Formula & Symmetry & Case & lab value & Functional & Remark & Result \\
\hline
Ni5ZnP & P4/mmm & - & - & HISS & - & DOS within ~0.4 eV of E$_F$ 0.451 states/eV per atom \\
orthorhombic BaScAuTe$_3$ (barium scandium gold telluride) & Cmcm & - & - & DFT-HSE06 & - & computed band gap 0.82 eV \\
double perovskite WCdBa$_2$O$_6$ & - & neutral O vacancy (V$_{\mathrm{O}}$), 30-atom cell & - & HSE06@PBE & doubtful & computed widest band gap in the vicinity of the Fermi level 2.103 eV \\
cubic MgNbCo$_2$ intermetallic & Fm$\bar{3}$m & (1 1 0) face, 10.6 Å thick film & - & DFT-PBEsol & - & DOS within ~0.2 eV of E$_F$ 0.760 states/eV per atom; highest spin moment of any atom 0.000 Bohr magnetons \\
monoclinic In$_4$Ga$_2$P$_5$As & Cm & neutral P vacancy (site 5 of 5), 36 atoms/cell & - & DFT-r2SCAN & - & avg. 1NN radial relaxation around the defect (+ outward, − inward) -0.097 Å; maximum host-atom displacement 0.914 Å \\
hexagonal Ti$_2$In intermetallic & P6$_3$/mmc & - & - & MGGAC & - & DOS within ~0.2 eV of E$_F$ 1.110 states/eV per atom \\
triclinic LaY$_2$Ni$_2$Au$_2$ intermetallic & P$\bar{1}$ & - & - & DFT-HSE06 & - & E$_f$ -0.64 eV atom⁻¹ \\
orthorhombic BaGeAsP & I2$_1$2$_1$2$_1$ & - & - & DFT-r2SCAN & - & E$_f$ -0.71 eV atom⁻¹ \\
Li2SrAsH & Cmcm & - & - & PET-OMAD-S (machine-learned potential) & - & compression modulus 38 GPa \\
tetragonal Mg$_2$Pt$_6$B (magnesium platinum boride) & P4/mmm & neutral interstitial Ar, pure-element reservoirs, 36-atom supercell & - & DFT-PBEsol & - & E$_{form}$ 6.23 eV \\
InGa2AlSb4 & I-42m & neutral In-on-Al antisite, 32-atom cell & - & DFT-r2SCAN & - & computed widest band gap in the vicinity of the Fermi level 0.442 eV; computed HOMO-LUMO energy gap ΔE$_{HL}$ 0.442 eV \\
VMo4GeSi2 & I4/mcm & (101) surface, 8.6 Å film & - & DFT-r2SCAN & - & surface energy γ 2.21 J/m2 \\
LiTlCl4 & C2/m & sheet, 1 layer & - & optB86b-vdW & - & computed band gap 2.47 eV \\
trigonal MoAlN$_2$ (molybdenum aluminum nitride) & P3m1 & - & - & HISS & - & DOS within ~0.4 eV of E$_F$ 0.479 states/eV per atom \\
cubic Ba$_2$Au intermetallic & Fd$\bar{3}$m & (0 0 1) face, 9.9 Å thick film & - & DFT-r2SCAN & - & DOS within ~0.2 eV of E$_F$ 0.916 states/eV per atom \\
cubic Ra$_2$ZrSnO$_6$ (radium zirconium tin oxide) & Fm$\bar{3}$m & neutral Ra on the Zr site, pure-element reservoirs, 40-atom supercell & - & mBEEF & - & E$_{form}$ 11.22 eV \\
monoclinic SrTlO$_2$Br(0 1 0) & P2$_1$/m & 6.5 Å thick film & - & DFT-PBEsol & - & computed band gap 1.97 eV \\
tetragonal Ti$_2$CrRh intermetallic & P4/mmm & (1 1 0) face, 6.4 Å thick film & - & PBEsol+DMFT & - & largest local d moment surviving at long times in the paramagnet 2.835 Bohr magnetons; max. instantaneous d moment 3.281 Bohr magnetons \\
rhombohedral Zn$_8$S$_3$Se$_5$ & R3m & - & - & DFT-PBEsol & doubtful: it relaxed to a cell whose proportions differ from the given one's by over 8% & computed widest band gap in the vicinity of the Fermi level 1.318 eV; computed HOMO-LUMO energy gap ΔE$_{HL}$ 1.318 eV \\
hexagonal Ti$_6$CoGa$_2$ intermetallic & P$\bar{6}$2m & neutral Ti vacancy (13-fold site), 27 atoms/cell & - & DFT-r2SCAN & - & DOS within ~0.4 eV of E$_F$ 1.011 states/eV per atom \\
tetragonal TiMoAl$_4$ intermetallic & I$\bar{4}$m2 & neutral Al vacancy (next to 8 Al and 4 Ti), pure-element reservoirs, 48-atom supercell & - & PET-OMat-S (machine-learned potential) & - & E$_{form}$ 1.38 eV \\
SnPt4Se10 & P-3m1 & Pb substituting for Sn, 1 in 4 & - & GFN1-xTB (tight binding) & - & DOS within ~0.4 eV of E$_F$ 0.277 states/eV per atom \\
monoclinic Ca$_3$Al$_2$P$_4$ (calcium aluminum phosphide) & C2/c & Ga substitutional on Al, sublattice concentration 1/8 & - & SevenNet-l3i5 (machine-learned potential) & - & ΔE$_{sub}$ 0.63 eV \\
PtBiSe & P213 & (001) surface, 6.4 Å film & - & MS-PBEl & doubtful: it includes the strain energy of another functional's geometry & surface energy γ 0.44 J/m2 \\
CsCeS2 & R-3m & - & - & vdW-DF-cx+SOC & - & highest spin moment of any atom 0.870 Bohr magnetons; maximum absolute site-resolved orbital moment m$_{orb}$ 0.770 Bohr magnetons \\
monoclinic Cu$_2$HgSnS$_2$Se$_2$ & C2 & neutral Sn on the Hg site, 32 atoms/cell & - & r²SCANh & - & computed widest band gap in the vicinity of the Fermi level 0.457 eV; computed HOMO-LUMO energy gap ΔE$_{HL}$ 0.457 eV \\
rhombohedral CoPtF$_6$ (cobalt platinum fluoride) & R$\bar{3}$ & Ni substitutional on Co, sublattice concentration 1/4 & - & DFT-PBEsol & - & ΔE$_{sub}$ 0.16 eV \\
Fe3Ga & Cmcm & - & Fe3Ga (Pm-3m): volume 12.45 Å³/atom (diffraction) & DFT-PBEsol & - & cell volume per atom 11.8 A^3/atom \\
monoclinic WOBr$_2$I$_2$ & C2/m & Te substitutional on Br, sublattice concentration 1/10 & - & rVV10 & - & DOS within ~0.4 eV of E$_F$ 0.373 states/eV per atom \\
RhIn2 & - & (10-10) film, about 13 Å thick & - & v2-sregTM & - & computed band gap 0.00 eV \\
2H-ScCuO$_2$ & - & Re substitutional on Sc, x_Re = 25% & undoped ScCuO2 (phase not stated): optical gap 3.3 eV & DFT-HSE06 & - & computed widest band gap in the vicinity of the Fermi level 0.621 eV; computed HOMO-LUMO energy gap ΔE$_{HL}$ 0.000 eV; net spin magnetic moment per cell 2 Bohr magnetons; highest spin moment of any atom 1.901 Bohr magnetons \\
triclinic TaTe$_4$I & P$\bar{1}$ & - & - & HSE06+D3 & - & a-axis lattice constant 6.666 Å; cell parameter along the b axis 7.938 Å; c lattice constant 8.633 Å; mass per unit volume 6.952 g/cm³; mean nearest-neighbour distance 2.865 Å; mean interlayer distance 6.888 Å \\